Computed values

Formula, Space group, Case, expt., Theory, Remark, Result
tetragonal SnPt2HfCa, I-4m2, -, -, PET-OMat-S (machine-learned potential), -, lowest Γ-point phonon frequency excluding acoustic modes (imaginary reported as negative) 78.75 cm-1
rhombohedral InScC, R-3m, -, -, r²SCAN, "doubtful: the cells may differ in a second way, such as a distortion that only some of them made, so their differences needn't come from the stated change", "bulk resistivity × MFP, c direction 19.38 10⁻¹⁶ Ω m²"
Na3ClBr2, P-3m1, -, -, MACE-MPA-0 (machine-learned potential), -, V/N 26.2 Å³ per atom
cubic BiNa3S4, I-43m, -, -, r²SCANh, -, computed lowest direct bandgap 1.819 eV
orthorhombic HgMg3O4, Pmmm, -, -, r²SCAN-L, -, V/N 10.9 Å³ per atom
hexagonal AlGaZr6, P-6m2, -, -, r²SCAN, -, phonon-induced electrical resistivity parallel to the basal plane at 300 K 97.11 micro-ohm cm; phonon-limited resistivity along the c axis at 300 K 36.62 micro-ohm cm; EPC constant λ 0.621; 300 K electron mean free path 6.491 nm
trigonal Sr2TeI2, P-3m1, "biaxial ε∥ = +2%, (0001) plane", -, LDA, without LO-TO splitting, maximum zone-center phonon frequency (no LO-TO splitting) 149 cm-1
orthorhombic elemental sulfur, C222_1, -, "S (Fddd): volume 25.76 Å³/atom (298 K, diffraction)", PET-MAD-S 1.6+D3(BJ) (machine-learned potential), -, V/N 24.7 Å³ per atom
InAl3N2P2, P3m1, -, -, MS2, -, V/N 16.0 Å³ per atom
Y2HfN, Immm, -, -, PET-OMat-S (machine-learned potential), -, V/N 21.9 Å³ per atom
trigonal Sn2Zn2CaBa, P-3m1, -, -, HSE, -, V/N 28.2 Å³ per atom
cubic boron monophosphide, -, "biaxial ε∥ = -2%, (110) plane", unstrained BP (F-43m): volume 11.68 Å³/atom (diffraction), r²SCAN, -, V/N 11.2 Å³ per atom